Simulation summary

Task: estimate the optB88-vdW result for a neutral V_Mn center (site 3 of 3) in BaMnO3 (R3m) (30-atom host supercell, chemical potentials taken from the elemental phases) (remark: doubtful: it includes the strain energy of another functional's geometry).
Answer: energy of formation 5.96 eV

Task: estimate the r2SCAN result for a Co_Pd center in Ti2PdIn (P4/mmm) (1 of 8 replaced).
Answer: average DOS within approximately ±0.4 eV of the Fermi level 0.783 states/eV per atom, spin polarization near EF -3.83 %, net spin magnetization integrated over the cell 0.639 μ_B and largest local magnetic moment (spin contribution) 1.538 μ_B

When Ag2HgSnSe4 (Pmn21) is measured, a = 8.461, b = 7.34, c = 6.99 Å (diffraction, on the paper's own axes).
Task: estimate the r2SCAN result for wurtzite-stannite Ag2HgSnSe4.
Answer: a 8.464 Å, lattice constant b 7.502 Å and lattice parameter c 7.102 Å

Task: estimate the PET-OMat-S (machine-learned potential) result for LiMgCl2Br (P21/m) (remark: without LO-TO splitting).
Answer: highest phonon wavenumber at q = 0 (without LO–TO splitting) 339 1/cm

Task: estimate the HSE06 result for the IrPTe (010) surface (Pmn21) (slab thickness = 9.8 Å) (remark: doubtful).
Answer: E_vac − EF 4.87 eV

Experiment gives CdZn3O4 (alloy, P63mc) a band gap of 2.46 eV (film, near-band-edge luminescence).
Task: estimate the HSE06 result for an Al_Zn center (site 2 of 2) in CdZn3O4 (R-3m) (with 8.33% aluminum).
Answer: computed largest eigenvalue gap in the neighborhood of the Fermi level 1.524 eV and computed energy of the lowest unoccupied state relative to the highest occupied state 0.000 eV

Task: estimate the LDA result for a free-standing 2D crystal of VSiTe (P4/nmm) (number of layers: 3).
Answer: E_vac − EF 4.74 eV

Task: estimate the r2SCAN result for Sb substituting for Sn (site 1 of 3) in Sn3Ge6Si (Cm) (1 in 9).
Answer: a 13.88 Å, lattice constant b 4.211 Å, lattice parameter c 10.29 Å, average bond length at the dopant site (4 nearest neighbors) 2.659 Å and ΔV/V (per-atom volumes) 0.923 %

Q: What does r2SCAN+D3(BJ) give for Zn2Ga4SeS7 (Pm) (remark: doubtful: it includes the strain energy of another functional's geometry)?
A: The energy relative to the composition-weighted average of ZnGa2Se4 and ZnGa2S4 in their R3m forms is 0.092 meV per atom.

Task: estimate the TPSS result for the Sr2HfPbO6 (010) surface (P21/c) (slab thickness = 11.8 Å).
Answer: ionization potential 6.01 eV

Q: What does HSE06 give for In3GaAlSb5 (Imm2)?
A: The a is 4.516 Å, the lattice constant b is 4.516 Å, the lattice parameter c is 31.96 Å, the mass per unit volume is 5.349 g/cm3, the average distance from each atom to its closest neighbor is 2.743 Å and the minimum interatomic distance is 2.696 Å.

Q: What does PBEsol+SOC give for the (110) surface of Nb2CrMn (Fm-3m) (10.8 Å film) (remark: doubtful: it includes the strain energy of another functional's geometry)?
A: The E_surf is 2.95 J/m2.

Task: estimate the r2SCAN+SOC result for a Sn_Ga center (12-fold site) in Zr3IrGa5 (P31m) (1 of 15 replaced).
Answer: average DOS within approximately ±0.4 eV of the Fermi level 0.457 states/eV per atom

Q: What does DD-RSH-CAM give for a Ga_Mn center in Ag2MnI4 (P-42m) (1 of 4 replaced)?
A: The computed energy of the lowest unoccupied state relative to the highest occupied state is 1.516 eV, the net spin magnetization integrated over the cell is 16 μ_B and the largest local magnetic moment (spin contribution) is 4.644 μ_B.

Q: What does HSE06 give for the (001) surface of RbNaMgO2 (C2/c) (6.9 Å film)?
A: The computed minimum direct band gap is 2.793 eV.

Q: What does r2SCAN give for a neutral V_Hf center in Ba2SrHf2O7 (I4/mmm) (24 atoms per supercell)?
A: The computed largest eigenvalue gap in the neighborhood of the Fermi level is 3.300 eV and the computed energy of the lowest unoccupied state relative to the highest occupied state is 0.000 eV.